| Formula | Symmetry | Case | Functional | Computed electronic band gap [eV] | observed |
|---|---|---|---|---|---|
| C₁₆H₁₁BrO | P2₁/c | at 3 GPa | HISS | 2.66 | - |
| MgZr2Pt4Zn | R3m | R3m order with 25% unlike pairs | HSEsol | 0.00 | - |
| tetragonal ReCaBa₂O₆ | - | - | WC | 0.00 | - |
| AlTaSe4 | P2/m | - | v2-sregTM | 0.00 | - |
| AlCuCo | I4mm | under uniaxial strain of +0.75% in the [100] direction | DFT (PBEsol) | 0.00 | - |
| CaOF | C2/m | +3.6% biaxial strain in the (001) plane | hybrid DFT (HSE06) | 5.71 | - |
| tetragonal CaTiO3 | I4/mcm | +1.5% uniaxial strain along [110] | GW (G₀W₀@HSE06) | 4.30 | unstrained CaTiO3 (orthorhombic, Pnma): band gap = 3.6 eV |
| Cd₂NF | I4₁/amd | - | DFT (LDA) | 0.00 | Cd2NF (alloy, Fm-3m): optical gap = 2.48 eV (298 K, UV-vis diffuse reflectance) |